First-principles data

| Formula | Space group | System | Method | Remark | ΔEf [eV/atom] | experiment |
|---|---|---|---|---|---|---|
| monoclinic Bi2Sb4Se3Te6 | C2/m, #12 | - | PBE+D3(BJ) | - | -0.2 | - |
| monoclinic Al2Ga2As3P | Pm, #6 | - | GGA-PBEsol | - | -0.4 | - |
| monoclinic HfGe2Si3N8 | Cm, #8 | - | PET-OMat-S (machine-learned potential) | - | -0.6 | - |
| monoclinic HfTeS2 | P21/m, #11 | - | PET-OMat-S (machine-learned potential) | doubtful: it includes the strain energy of another functional's geometry | -1.0 | - |
| rhombohedral Pb8Se3STe4 | R-3m, #166 | - | MACE-MPA-0 (machine-learned potential) | - | -0.5 | - |
| orthorhombic PdTiSi2 | Pmc21, #26 | - | r²SCAN | - | -0.5 | - |
| cubic Fe3Mn | Pm-3m, #221 | - | r²SCAN | doubtful | 0.7 | - |
| rhombohedral B2AsSb | R3m, #160 | - | DFT-LDA | - | 0.2 | - |
| Pt6GeGaSi | P-6 | - | SCAN | doubtful: it includes the strain energy of another functional's geometry | -0.6 | - |
| orthorhombic ZnHgCdTe3 | Imm2, #44 | - | r²SCAN | - | -0.4 | - |
| tetragonal Sn2Hf4SiGeO16 | P-4m2, #115 | - | GGA-PBEsol | - | -2.7 | - |
| half-Heusler NiTiSi | - | - | GGA-PBE | doubtful: it includes the strain energy of another functional's geometry | -0.8 | - |
| rhombohedral AlTi3O6 | R3, #146 | - | vdW-DF2 | doubtful: it includes the strain energy of another functional's geometry | -3.3 | - |
| Cd3SSeTe | P3m1 | - | GGA-PBE | doubtful: it includes the strain energy of another functional's geometry | -0.5 | - |
| rhombohedral Ag2BrI | R3m, #160 | - | GGA-PBE | doubtful: it includes the strain energy of another functional's geometry | -0.4 | - |
| YGa2 | P6/mmm | - | PET-OMAD-S (machine-learned potential) | - | -0.7 | formation enthalpy -204 kJ/mol (give or take 0.024, by direct synthesis calorimetry) |
| rhombohedral CdSnSeTe | R3m, #160 | - | r2SCAN+SOC | doubtful: it includes the strain energy of another functional's geometry | -0.4 | - |
| Sb3In2GaSe6Te3 | - | sheet | GGA-PBEsol | - | -0.3 | - |
| SnGeO4 | I41md | - | PBE+D3 | doubtful: it includes the strain energy of another functional's geometry | -1.5 | - |
| Cs2Al2As2O7 | Imm2 | - | MACE-MPA-0 (machine-learned potential) | - | -2.3 | - |
| HfPtS2Te2 | Pm | sheet, 1 layer | SevenNet-l3i5 (machine-learned potential) | doubtful: it includes the strain energy of another functional's geometry | -0.7 | - |
| tetragonal Y2AsPO8 | I-4m2, #119 | - | rSCAN | doubtful: it includes the strain energy of another functional's geometry | -2.9 | - |
| Bi5SbTe5Se | P3m1 | - | SevenNet-l3i5 (machine-learned potential) | doubtful: it includes the strain energy of another functional's geometry | -0.2 | - |
| Sn3HfS6Se2 | - | 2D form | MACE-MPA-0 (machine-learned potential) | - | -0.6 | - |